Simulation summary

DFT (PBEsol) run on monoclinic sodium thallium indium chloride NaTlIn2Cl4 (space group P2/m) finished: Debye temperature from elastic constants = 143.4 K
DFT (PBEsol) run on HfS (space group P63/mmc) finished: calculated VBM–CBM gap = 0.00 eV
HSE06 hybrid DFT run on trigonal ordered Sn0.375Ge0.25Si0.375 (space group P3m1) finished: electronic DOS in a window of about ±0.2 eV centered on the Fermi energy = 0.112 states/eV per atom
DD-RSH-CAM run on C3H20N4O10 (space group Fmm2), at 4 GPa finished: calculated VBM–CBM gap = 10.24 eV
HSE06 hybrid DFT run on Hf6Sb2As (space group P-62m) finished: calculated VBM–CBM gap = 0.00 eV
MACE-MPA-0 (machine-learned potential) run on monoclinic ordered Rb2Zn0.5Cd0.5Si0.5Sn0.5 (space group Cm) finished: softest optical mode frequency at q = 0 (negative if unstable) = 34.25 1/cm
r²SCAN+D3(BJ) run on monoclinic C6H6BrN (space group P2_1/m) (remark: doubtful) finished: hole effective mass (harmonic mean over directions) = 5.296 m_e
DFT-LDA run on rhombohedral strontium tin iodide Sr2SnI6 (space group R-3m), under 1 GPa pressure finished: volume per atom = 38.6 A^3/atom
r2SCAN meta-GGA run on tetragonal RbCdCl2Br (space group P4/mmm), cell parameters taken from CsCdCl2Br finished: elastic stiffness coefficient c33 = 55.27 GPa, elastic stiffness coefficient c44 = 10.76 GPa, Voigt-Reuss-Hill Poisson ratio ν_VRH = 0.297, longitudinal wave velocity of the polycrystalline aggregate = 3.594 km/s, transverse acoustic velocity v_T in polycrystalline form = 1.929 km/s, Debye temperature from elastic constants = 204.7 K
GFN1-xTB (tight binding) run on rhombohedral niobium sulfide NbS2 (space group R-3m), (0001) plane strained biaxially by -1.2% finished: volume per atom = 15.7 A^3/atom
r2SCAN meta-GGA run on tetragonal Co-Pt-Pd compound Co2PtPd (space group P4/mmm), -1% [001] uniaxial strain finished: electronic DOS in a window of about ±0.2 eV centered on the Fermi energy = 0.803 states/eV per atom, near-E_F spin polarization = -65.18 %, largest on-site spin moment = 2.164 Bohr magnetons, element-resolved orbital moment for the most magnetic element = 0.104 Bohr magnetons, σ_uniaxial (tensile > 0) = -2.084 GPa
HSE06+BSE run on triclinic C8H6Cl4 (space group P-1) finished: binding energy of the first direct exciton = 1.510 eV, optical gap (lowest bright exciton) = 2.828 eV, n at 589 nm including e–h interaction = 1.914
SevenNet-l3i5 (machine-learned potential) run on monoclinic strontium calcium lead telluride SrCa2PbTe4 (space group P2/m) finished: Voigt–Reuss–Hill shear modulus = 17.52 GPa, Hill-averaged Young's modulus = 44.63 GPa, Voigt-Reuss-Hill Poisson ratio ν_VRH = 0.274, longitudinal wave velocity of the polycrystalline aggregate = 3.280 km/s, transverse acoustic velocity v_T in polycrystalline form = 1.831 km/s, Debye temperature from elastic constants = 185.2 K
r2SCAN meta-GGA run on orthorhombic iridium bismuth telluride IrBiTe (space group Pmn2_1) finished: formation enthalpy = -0.29 eV atom⁻¹
DFT-LDA run on MnCo2B4 (space group Immm), spins parallel finished: net magnetic moment μ = 0.20 μ_B/atom
PET-OMat-S (machine-learned potential) run on half-Heusler TiPtGe finished: volume per atom = 17.9 A^3/atom
HISS run on rhombohedral mercury iodide HgI2 (space group R-3m) finished: calculated VBM–CBM gap = 2.15 eV [measured: HgI2 (P42/nmc): band gap 2.13 eV]
SevenNet-l3i5 (machine-learned potential) run on ZrPdNi2Si4 (space group Pm) finished: Voigt–Reuss–Hill shear modulus = 50.12 GPa, Hill-averaged Young's modulus = 135.2 GPa, Voigt-Reuss-Hill Poisson ratio ν_VRH = 0.349, longitudinal wave velocity of the polycrystalline aggregate = 5.871 km/s, transverse acoustic velocity v_T in polycrystalline form = 2.827 km/s, Debye temperature from elastic constants = 391.2 K
EAM (force field) run on tetragonal Fe-Co-Ni compound FeCo3Ni3 (space group I4mm) (remark: without LO-TO splitting) finished: maximum zone-center phonon frequency (no LO-TO splitting) = 307 1/cm
DFT (PBEsol) run on UIr (space group P21/c), +4.5% uniaxial strain along [010], other dimensions held finished: nearest-neighbor distance averaged over all atoms = 2.785 Å, shortest center-to-vertex distance in the U coordination polyhedron = 2.771 Å, longest U bond length in the first coordination shell = 3.063 Å
DFT (PBEsol) run on tetragonal Sc-Fe-Pd compound Sc4FePd (space group P4/mmm) finished: calculated VBM–CBM gap = 0.00 eV
PET-OMat-S (machine-learned potential) run on orthorhombic iron cobalt palladium boride Fe4Co3PdB4 (space group Amm2), +5.4% shear, axes [100] and [010] finished: strain energy = 8.437 meV atom⁻¹, shear stress σ_s = 5.384 GPa
HSE06 hybrid DFT run on monoclinic strontium copper platinum oxide Sr3CuPtO6 (space group C2/c) finished: calculated VBM–CBM gap = 2.96 eV
SevenNet-l3i5 (machine-learned potential) run on orthorhombic Ta-Fe-Co compound Ta2FeCo2 (space group Immm) finished: softest optical mode frequency at q = 0 (negative if unstable) = 71.27 1/cm
SCAN+rVV10 run on hR24-WB3 finished: electronic DOS in a window of about ±0.2 eV centered on the Fermi energy = 0.087 states/eV per atom
DFT (PBEsol) run on tetragonal Pt-Al-Sn compound Pt9AlSn2 (space group P4/mmm) finished: calculated VBM–CBM gap = 0.00 eV
PET-MAD-S 1.6 (machine-learned potential) run on tetragonal Pd-Cu compound Pd5Cu4 (space group I4/mmm) finished: formation enthalpy = -0.09 eV atom⁻¹
PBE0 run on monoclinic AsS2 (space group C2/m), cell parameters taken from SbS2 finished: calculated direct band gap = 2.537 eV
r2SCAN meta-GGA run on tetragonal ordered In0.75Ga0.25As (space group I4/mmm) finished: volume per atom = 22.1 A^3/atom
r2SCAN meta-GGA run on Ba2PbS3 (space group P-3m1) finished: elastic stiffness coefficient c33 = 72.56 GPa, elastic stiffness coefficient c44 = 36.64 GPa, Voigt-Reuss-Hill Poisson ratio ν_VRH = 0.272, longitudinal wave velocity of the polycrystalline aggregate = 4.023 km/s, transverse acoustic velocity v_T in polycrystalline form = 2.253 km/s, Debye temperature from elastic constants = 237.9 K
r2SCAN meta-GGA run on cubic Sc-Pt-Ag-Al compound ScPtAgAl (space group F-43m) finished: elastic stiffness coefficient c44 = 43.10 GPa, Voigt-Reuss-Hill Poisson ratio ν_VRH = 0.391, longitudinal wave velocity of the polycrystalline aggregate = 4.413 km/s, transverse acoustic velocity v_T in polycrystalline form = 1.870 km/s, Debye temperature from elastic constants = 246.3 K
PBEsol+DMFT run on trigonal Mn-Ir-Al compound MnIr3Al2 (space group P-3m1), under 5 GPa pressure finished: calculated VBM–CBM gap = 0.00 eV